[HSE06] Ni2 W1 (#71), +1% (001) biaxial strain: computed E_gap = 0.00 eV
[r2SCAN] Al1 As1 In4 Sb4 (#44): computed E_gap = 0.23 eV
[TASK] Cd2 Mg2 S1 Se5 Zn2 (#5): computed E_gap = 2.94 eV
[HSE06] Ag1 Pt1 Zn2 (#225): computed E_gap = 0.00 eV
[HSE06] ScAlN2 (I41/amd), at 4 GPa: computed E_gap = 2.09 eV
[r²SCAN+SOC] Al1 Ga4 P6 Tl1 (#156): computed E_gap = 1.03 eV
[HSE06] Mg2 N2 Ni1 (#12), +3% (001) biaxial strain (remark: doubtful): computed E_gap = 0.96 eV
[DD-PBE0] As1 S2 (#12): computed E_gap = 1.47 eV
[HSEsol] Ag1 Cu1 Sn2 (#123): computed E_gap = 0.00 eV
[B3LYP] I1 In1 O6 Sr1 (#149): computed E_gap = 4.15 eV
[r²SCAN+D3(BJ)-ATM] Zn2SiO4 phase III, (010) in-plane biaxial strain of +1%, no out-of-plane cell relaxation: computed E_gap = 3.33 eV; vs experiment: unstrained Zn2SiO4 (willemite, R-3): band gap 5.4 eV
[HSEsol] Mo1 V6 W3 (#38): computed E_gap = 0.00 eV
[DD-RSH-CAM] Mg1 S2 Zn1 (#122): computed E_gap = 4.74 eV
[HSE06] As1 Cd1 Se1 Y1 (#160): computed E_gap = 1.75 eV
[evGW0@PBEsol] AgZn2GaTe4 (I-42m): computed E_gap = 1.62 eV
[HSEsol] Fe1 La3 Sb1 (#99): computed E_gap = 0.00 eV
[PBEsol] Hf1 I1 N1 (#129): computed E_gap = 1.91 eV
[HSE06] TiSiC2 (P-4m2): computed E_gap = 1.06 eV
[r²SCANh] HgZnSSe (R3m): computed E_gap = 0.68 eV
[mBEEF] Ba (#229), +3% (001) biaxial strain: computed E_gap = 0.00 eV; vs experiment: unstrained Ba (Im-3m): band gap 0 eV (a metal, no gap)
[evGW0@r²SCAN] K1 Rh1 Se2 (#166), same cell size and shape as RbRhSe2: computed E_gap = 1.45 eV
[GW (G0W0@PBEsol)] Al1 In2 N4 Sc1 (#160): computed E_gap = 2.50 eV
[PBEsol] Ba1 Ca1 S4 Sr2 (#65): computed E_gap = 2.07 eV
[TASK] Al1 In1 Li2 Se4 (#82): computed E_gap = 3.66 eV